First-principles data

| compound | symmetry | case | method | remark | result | experimental value |
|---|---|---|---|---|---|---|
| Mn2Fe3Pt2Ni3 | P4mm | (110) surface, 7.3 Å film | HSEsol | not the ground state | density of states within about 0.2 eV of the Fermi energy 0.240 states/eV per atom; spin polarisation near the Fermi level 1.65 %; largest atomic spin magnetic moment 4.583 Bohr magnetons | - |
| PtSTe | Cm | - | HSE06+D3(BJ) | - | volume 21 Å3/atom | - |
| YbCuAs2 | P4/nmm | (100) surface, 3.9 Å film | HSEsol | - | calculated band gap 0.0 eV | - |
| Ti2V2SiC2 | C2/m | - | LDA | - | calculated band gap 0.0 eV | - |
| HfZr2Pd | P4/mmm | neutral Hf vacancy, 32-atom cell, from the pure elements | PBEsol | - | formation energy E_f 2.9 eV | - |
| Y3IrCu2Al3 | P-62m | - | OFR2 | - | density of states within about 0.4 eV of the Fermi energy 0.819 states/eV per atom | - |
| orthorhombic CsMnO4 | - | - | r²SCAN+rVV10 | - | volume 18 Å3/atom | volume = 19.32 Å³/atom (diffraction) |
| TiCu3S4 | P-43m | neutral H interstitial (H(i)), relative to the pure elements, supercell of 32 atoms | r²SCAN | doubtful: it includes the strain energy of another functional's geometry | formation energy E_f 0.1 eV | - |
| Ta5Mn4Rh | P4/mmm | (101) face, d_slab = 11.8 Å | MACE-MPA-0 (machine-learned potential) | - | surface energy 2.7 J/m² | - |
| D019 Fe3Ga | P63/mmc | - | PBEsol | - | density of states within about 0.4 eV of the Fermi energy 0.828 states/eV per atom; spin polarisation near the Fermi level -1.30 %; largest atomic spin magnetic moment 2.166 Bohr magnetons | Fe3Ga (Fm-3m): ordered moment = 1.5 μB (for Fe, 298 K, site A) |
| SrCaAg2As2 | P-3m1 | (11-20) face, d_slab = 8.9 Å | PBEsol | - | surface energy 0.8 J/m² | - |
| MgCdZn4O6 | P3 | Ga at the Zn position (Ga(Zn)) (site 1 of 2), site fraction 1/12 | PBEsol | - | ΔE_sub -0.6 eV | - |